Task: estimate the r²SCAN+D3(BJ)-ATM+SOC result for AlSr2Zn (space group R3m).
Answer: atomic volume 35.4 Å³/atom

Task: estimate the LAK result for BaNNbO2 (space group P4mm) (remark: doubtful: it includes the strain energy of another functional's geometry).
Answer: E_f -2.60 eV per atom

Q: What does r²SCAN give for Sc2In2AlN5 (space group R3m) (at 4 GPa)?
A: The lattice parameter a is 3.161 angstrom, the lattice parameter c is 38.35 angstrom, the theoretical density is 6.253 g/cc, the mean distance to the closest neighbouring atom is 2.202 angstrom, the minimum distance from In to its nearest neighbors is 2.279 angstrom and the longest In bond length in the first coordination shell is 2.309 angstrom.

Task: estimate the r²SCAN+D4 result for CdK2S2Te2Th (space group P2/m) (remark: doubtful: the cell and its end members may not have kept one structure).
Answer: excess enthalpy over a mechanical mixture of P2/m K2CdThTe4 and P2/m K2CdThS4 -5.046 meV/atom

Task: estimate the PET-MAD-S 1.6 (machine-learned potential) result for AsCMoTi (space group P6_3mc).
Answer: K_0 181 GPa

Q: What does HSE06 give for Fe3Ga12Ru (space group Amm2)?
A: The mean bond length at the Ru site for 9-fold coordination is 2.522 angstrom.

Q: What does mBEEF give for H2HfS (space group R3m)?
A: The atomic volume is 10.8 Å³/atom.

Q: What does LDA give for L21 GaNbRu2 (remark: without LO-TO splitting)?
A: The highest Γ-point phonon frequency is 242 1/cm.

Task: estimate the PET-OMat-S (machine-learned potential) result for BeOsPb (space group I4mm).
Answer: K_0 105 GPa

Q: What does SevenNet-l3i5+D3(BJ) (machine-learned potential) give for As4HgIn4Te (space group R3m)?
A: The elastic stiffness c44 is 10.94 GPa, the Poisson's ratio (Voigt–Reuss–Hill average) is 0.363, the longitudinal sound speed in the polycrystalline material is 3.394 km/s, the aggregate shear-wave velocity V_S is 1.575 km/s and the Θ_D (elastic) is 170.5 K.

Task: estimate the WC result for AlLuO6Sc2 (space group R3) (remark: doubtful: it includes the strain energy of another functional's geometry).
Answer: excess enthalpy over a mechanical mixture of R3 LuSc3O6 and R3 LuAl3O6 34.62 meV/atom

Q: What does PBEsol give for FeB-type hafnium monosilicide (applied [010]–[100] shear of +3.38%)?
A: The N(E) within ~0.2 eV of E_F is 0.224 states/eV per atom, the E(ε) − E(0) is 9.349 meV/atom and the τ is 5.312 GPa.

Task: estimate the PET-OMat-S (machine-learned potential) result for Bi2O5Ti (space group Cmc2_1).
Answer: atomic volume 16.1 Å³/atom

Q: What does r²SCAN+D3(BJ) give for O5SeY2 (space group Aem2)?
A: The lowest Γ-point phonon frequency excluding acoustic modes (imaginary reported as negative) is -88.28 1/cm.

Q: What does LDA give for LiNa2Pb (space group F-43m)?
A: The theoretical band gap E_g is 0.00 eV.

Task: estimate the HSE06 result for Ag4Al3 (space group Immm).
Answer: atomic volume 16.6 Å³/atom

Q: What does PBEsol give for Ru5Ir (space group P-62m)?
A: The atomic volume is 13.4 Å³/atom.

Task: estimate the HSEsol result for Ga2SSe2 (space group Cm).
Answer: theoretical minimum direct band gap 1.632 eV

Task: estimate the TASK result for BiFe2O8Sb (space group Immm) (+0.8% [100] uniaxial strain).
Answer: net spin moment 0.00 Bohr magnetons per atom

Task: estimate the PET-MAD-S 1.6 (machine-learned potential) result for chalcopyrite CuInSe2 (space group I-42d) (-0.8% uniaxial strain along [110]).
Answer: lattice thermal conductivity (κ_xx + κ_yy + κ_zz)/3 at room temperature 6.072 W/m·K, phonon thermal conductivity κ_ph in the plane normal to c at room temperature 5.950 W/m·K, κ_L along the c axis at room temperature 6.317 W/m·K and orientation-averaged phonon thermal conductivity at room temperature for isotopically pure material 6.106 W/m·K
As measured, unstrained CuInSe2 (I-42d) has a thermal conductivity of 3.7 W/(m K) (298 K) and a thermal conductivity of 4.6 W/(m K) (300 K). As measured, unstrained CuInSe2 (chalcopyrite, I-42d) has a thermal conductivity of 0.086 W/(cm K).

Task: estimate the r²SCAN result for Pd5SbSc (space group P4/mmm) (keeping the ScPd5As lattice).
Answer: mean distance to the closest neighbouring atom 2.626 angstrom and mean distance d_avg of the 8 nearest atoms from the Sb site 2.581 angstrom

Q: What does r²SCAN give for Be2Ge2P3Sb (space group C2)?
A: The atomic volume is 19.2 Å³/atom.

Q: What does r²SCAN give for CdNi4Sc (space group F-43m)?
A: The atomic volume is 13.2 Å³/atom.

Task: estimate the SG4 result for aluminum phosphide (space group P4_2/mnm).
Answer: atomic volume 21.3 Å³/atom

Task: estimate the r²SCAN+SOC result for Ta3Te (space group Pm-3n).
Answer: N(E) within ~0.2 eV of E_F 0.507 states/eV per atom

Q: What does PBEsol give for AlInGa2S4Se2 (space group P1) (remark: doubtful: it relaxed to a cell whose proportions differ from the given one's by over 8%)?
A: The longitudinal sound speed in the polycrystalline material is 3.682 km/s, the aggregate shear-wave velocity V_S is 2.097 km/s and the Θ_D (elastic) is 243.0 K.

Q: What does r²SCAN give for Cu2In2SbSn (space group P-4m2)?
A: The (ρλ)_c is 11.94 10⁻¹⁶ Ω m².

Q: What does PBEsol give for InGa2As3 (space group I-4m2) (remark: without LO-TO splitting)?
A: The highest Γ-point phonon frequency is 251 1/cm.

Task: estimate the r²SCANh result for AgMnInTe3 (space group P1) (+3% biaxial strain in the (100) plane).
Answer: maximum spin magnetic moment on a single atom 4.447 Bohr magnetons

Q: What does HSE06 give for AuPd2Zn (space group P4/mmm) (remark: doubtful: it relaxed to a cell whose proportions differ from the given one's by over 8%)?
A: The E_f is -0.46 eV per atom.

Task: estimate the r²SCAN result for baddeleyite (zirconium dioxide) (remark: without LO-TO splitting).
Answer: highest Γ-point phonon frequency 748 1/cm
Experimentally, it has a highest zone-centre phonon of 753 cm⁻¹ (monoclinic, powder, Raman spectroscopy).

Task: estimate the r²SCAN result for Au4K2Rb2SSe3 (space group Imm2).
Answer: electron effective mass 0.41 m_e